Calculated properties

1. CsTlF3 [#225]: DFT (LDA) lattice constant a 9.325 Å, D_calc 6.459 g/cm³, average nearest-neighbour interatomic distance 2.421 Å, minimum first-shell coordination distance d_min of Cs 3.302 Å, distance from Cs to its farthest first-shell neighbor 3.302 Å; vs experiment: a = 9.545 Å (synchrotron powder XRD)
2. Lu3In2P5 [#12]: DFT (LDA) formation enthalpy -0.88 eV per atom
3. TaW3Mo3 [#8], biaxially strained by +0.5% in the (001) plane: SevenNet-0 (machine-learned potential) mean atomic volume 16.4 A^3/atom
4. Ge11Sn3 [Cm]: DFT (r2SCAN) formation enthalpy 0.04 eV per atom